Formula; Space group; measured; Method; Result
Ca₂FeO₄; I4/mmm; -; r2SCAN; ΔHf -2.5 eV/atom
Cs₂K₄TlP₃; P1; -; HSE06; theoretical VBM–CBM gap 1.3 eV
YAlSi; P-62m; YAlSi (Cmcm): volume = 19.57 Å³/atom (diffraction); r2SCAN; volume per atom 19 A^3/atom
LiMnAlSb2; P-4m2; -; r2SCAN; magnetic moment per atom 0.0 μB per atom